Simulation summary

## PbBi2SnO6 [No. 155], pressurized to 7.5 GPa
mBJ results
computed min. direct gap: 1.578 eV

## 2H-aluminium phosphide
PBE+D3(BJ) results
computed min. direct gap: 2.459 eV
experiment: AlP (phase not stated): smallest direct gap 3.62 eV (77 K)

## ordered Ge0.25Si0.75O2 [No. 12], biaxially strained by +1.5% in the (100) plane, cell otherwise fixed
HSE06@PBE results
computed min. direct gap: 5.438 eV

## GeSiO4 [P21]
HSE06@PBE results
computed min. direct gap: 6.104 eV

## Janus SnSSe
PBE+D3(BJ) results
computed min. direct gap: 1.230 eV

## ordered Al0.5Ga0.5N [No. 156], biaxially strained by -3% in the (11-20) plane, cell otherwise fixed
GW (G0W0 from PBE) results
computed min. direct gap: 4.792 eV

## ordered In0.5Al0.5N [No. 156]
GW (G0W0 from PBE) results
computed min. direct gap: 1.895 eV
experiment: In0.5Al0.5N (alloy, wurtzite, P63mc): optical gap 2.56 eV (film, sputtered on sapphire, degenerate n-type 10^20-10^21 cm-3, Burstein-Moss shifted)

## lanthanum tantalate (LaTaO4) [No. 119], -0.5% [110] uniaxial strain
HSE06@PBE results
computed min. direct gap: 4.815 eV

## 3R-tungsten disulphide [No. 160], pressurized to 0.5 GPa
optB88-vdW results
computed min. direct gap: 1.827 eV
experiment: WS2 (3R, R3m) at ambient pressure: smallest direct gap 2.06 eV (77 K, A exciton transition energy, exciton binding not added)

## LuScTaNbO8 [No. 3]
DFT (PBEsol) results
computed min. direct gap: 3.698 eV

## ordered GaTe0.25Se0.75 [No. 156], biaxially strained by -3% in the (0001) plane, cell otherwise fixed
PBE0@PBE results
computed min. direct gap: 2.136 eV

## ordered Ge0.125Si0.875 [No. 38]
GLLB-SC results
computed min. direct gap: 1.027 eV

## MgZnO2 [R-3m]
PBEsol+U results
computed min. direct gap: 3.533 eV
experiment: MgZnO2 (alloy, P63mc): band gap 4.5 eV (film)

## Na2SrSnS4 [No. 121]
HSE06@PBE results
computed min. direct gap: 3.587 eV
experiment: Na2SrSnS4 (trigonal, R3c): band gap 3.12 eV

## PdSeS [No. 14], (010)-plane biaxial strain: -1.6%
revPBE results
computed min. direct gap: 0.739 eV
experiment: unstrained PdSeS (alloy, Pbca): band gap 0.65 eV

## zirconium dioxide (ZrO2) [No. 137], (110)-plane biaxial strain: -1.5%
GW (G0W0 from PBE) results
computed min. direct gap: 5.505 eV
experiment: ZrO2 (tetragonal, P42/nmc): smallest direct gap 5.87 eV (film, nanostructure, 5 nm layers in Al2O3 nanolaminate, Al2O3 absorption subtracted, optical transmission and reflection)